First-principles data

| crystal | space group | case | lab value | functional | result |
|---|---|---|---|---|---|
| Mg2N8P3V | #146 | - | - | r2SCAN, at 300 K with vibrations | volume at 300 K with vibrations by r2SCAN 11.50 Å³ per atom |
| Rh2O3(II)-type Al2O3 | - | - | Al2O3 (R-3c): density = 3.98 g/cm³ (ceramic, sintered); Al2O3 (phase not stated): cohesive energy = 6.389 eV per atom (atomization enthalpy at 298 K, thermochemical cycle) | DFT-r2SCAN | density 4.07 g/cm³; energy above competing phases 101 meV/atom; cohesive energy 6.35 eV/atom |
| Cd2CuZr6 | #189 | - | - | DFT-PBEsol | density 7.46 g/cm³; energy above competing phases 96 meV/atom; states at Fermi level 1.38 per eV per atom |
| MgSb3Zn2 | #14 | - | - | DFT-r2SCAN | volume 26.8 Å³/atom |
| LiZn3 | #62 | - | - | DFT-r2SCAN | shear modulus 35 GPa; Young's modulus 89 GPa |
| Al2TeSe | R3m | - | - | DFT-HSE06 | calculated band gap 1.72 eV |
| Cu5HgSe4Sn2Te4 | #111 | wavelength: 633, thickness: 10 | - | DFT-r2SCAN | least plasma energy over polarisations 1.42 eV; ratio of the second-greatest to the greatest of the three principal plasma energies 1; reflectance at 633 nm 27 %; plasmonic quality −ε1/ε2 at 633 nm 0.00; lightness L* 62; redness a* -5 |
| Sc3CoC4 | Immm | - | - | DFT-PBEsol | formation energy -0.54 eV/atom |
| MgInSb | P4/nmm | - | - | r2SCAN+rVV10 | volume 26.9 Å³/atom |
| As3CdCuGeSiTe | #1 | temperature: 300 | - | Boltzmann equation in PET-MAD, on a structure that the potential relaxed and DFT didn't | mean lattice thermal conductivity at 300 K by the Boltzmann equation in a learned potential 5.41 W/(m K); lattice thermal conductivity in its best direction at 300 K by the Boltzmann equation in a learned potential 5.61 W/(m K); lattice thermal conductivity in its worst direction at 300 K by the Boltzmann equation in a learned potential 5.25 W/(m K); ratio of the best direction's lattice thermal conductivity to the worst's at 300 K by the Boltzmann equation in a learned potential 1.07; mean lattice thermal conductivity with one isotope of each element at 300 K by the Boltzmann equation in a learned potential 5.47 W/(m K); mean width of the phonons, as a share of their frequency, at 300 K by the Boltzmann equation in a learned potential 1.38 % |
| AgGaSi2As2P2 | C2 | - | - | DFT-r2SCAN | calculated band gap 0.80 eV |
| MgTi2Ta2N5 | R-3m | - | - | r2SCAN, from the optical spectrum | plasma energy of the free electrons 2.49 eV |
| LaSi5Sr2 | #63 | - | - | r2SCAN+rVV10 | formation energy -0.51 eV/atom |
| BaTe6W6 | #174 | - | - | r2SCAN+rVV10 | bulk modulus 42 GPa |
| BN | F-43m | temperature: 300 | thermal conductivity = 7.6 W/(cm K) (zincblende, 298 K) | r2SCAN+rVV10 | lattice thermal conductivity along c at 300 K by the Boltzmann equation in r2SCAN 867.87 W/(m K) |
| Hf6N7Nb | #148 | - | - | DFT-r2SCAN | formation energy -1.79 eV/atom |
| Br2Zr | #166 | temperature: 300 | - | r2SCAN+rVV10 | lattice thermal conductivity in its best direction at 300 K by the Boltzmann equation in r2SCAN 21.61 W/(m K); mean lattice thermal conductivity with one isotope of each element at 300 K by the Boltzmann equation in r2SCAN 15.19 W/(m K); share of the heat-carrying phonons' scattering that is by four-phonon collisions at 300 K by the Boltzmann equation in r2SCAN 5.6 %; free path beyond which half of the heat is carried at 300 K by the Boltzmann equation in r2SCAN 70.0 nm; lattice thermal conductivity along a at 300 K by the Boltzmann equation in r2SCAN 21.61 W/(m K); lattice thermal conductivity along b at 300 K by the Boltzmann equation in r2SCAN 21.61 W/(m K) |
| MgGa6Al5Nb3O24 | Cm | - | - | DFT-HSE06 | calculated band gap 2.03 eV |
| CrLaO3 | #62 | - | volume = 11.71 Å³/atom (diffraction) | r2SCAN+U | volume 11.8 Å³/atom |
| BaK3Sb4YZr | #1 | - | - | DFT-HSE06 | calculated least direct gap 1.15 eV; calculated band gap with spin-orbit coupling 1.11 eV |
| Ge3Y | #63 | - | - | r2SCAN+rVV10 | density 6.23 g/cm³; energy above competing phases 31 meV/atom; cohesive energy 4.64 eV/atom; states at Fermi level 0.29 per eV per atom |
| S5Sn4 | #87 | - | - | r2SCAN+rVV10 | least plasma energy over polarisations 3.38 eV; ratio of the second-greatest to the greatest of the three principal plasma energies 0.77; share of sunlight that a flat surface absorbs 56 %; transmittance of daylight through a film 10 nm thick 35 %; plasmonic quality −ε1/ε2 at 633 nm 0.00; reflectance at 633 nm 32 % |
| Fe7Ni5 | Cmmm | - | - | DFT-r2SCAN | largest atomic moment 3.02 μB; magnetisation 2.03 T; size of the spin polarisation at Fermi level 60 %; lead of parallel spins over the best other order 45 meV per magnetic atom |
| BeP2Sn | #115 | - | - | DFT-r2SCAN | formation energy -0.28 eV/atom |